Simulation summary

formula & space group & case & measured & functional & remark & calculated band gap [eV] \\
\hline
PtTiS$_2$Te$_2$ & P2/m & - & - & HSE06 & - & 0.0 \\
CuPd & Pmmn & - & CuPd (Pm-3m): band gap 0 eV (metallic, no gap) & LDA & - & 0.0 \\
monoclinic TaBiBa$_2$O$_6$ & - & -3% biaxial strain in the (010) plane & TaBiBa2O6 (R-3): band gap 3.2 eV (film, 40 nm, optical absorption) & HSE06 & - & 3.4 \\
Ga$_2$SrP$_2$ & P6$_3$/mmc & - & - & GW (G₀W₀@HSE06) & - & 0.9 \\
V$_2$Ag$_2$MgBaO$_8$ & P$\bar{3}$ & -1.6% uniaxial strain along [0001] & - & PBE0 & - & 5.1 \\
Pb$_2$FeTaO$_6$ (lead iron tantalate) & Pmm2 & +2% uniaxial strain along [001] & - & HSE06 & not the ground state & 2.4 \\
C4H4N8 & P21/c & at 1 GPa & - & DD-RSH-CAM & - & 4.9 \\
Mn$_5$Mo$_3$ & P4/mmm & - & - & PBEsol+SOC & doubtful & 0.0 \\
Sc2TaCo & Imm2 & - & - & HSEsol & - & 0.0 \\
Fe$_2$RuCrP$_4$ & Pm & - & - & HSEsol & - & 0.0 \\
SnSr$_2$Sb$_2$ & Cmc2$_1$ & - & - & r2SCAN & - & 0.3 \\
NiAs-type SnAu & - & -2% biaxial strain in the (0001) plane & unstrained SnAu (B8_1, P63/mmc): band gap 0 eV (a metal, no gap) & LDA (VWN) & - & 0.0 \\
Pb2Sn2SSe3 & P4mm & - & - & HSE06 & - & 0.0 \\
2H-silver aluminate & - & - & AgAlO2 (Pna21): band gap 2.83 eV & TPSS & - & 1.5 \\
Ca8Mg5Zn & Cmmm & - & - & PBEsol & - & 0.0 \\
CrLiTl$_2$H$_6$ & P$\bar{3}$m1 & - & - & PBEsol+DMFT & - & 0.8 \\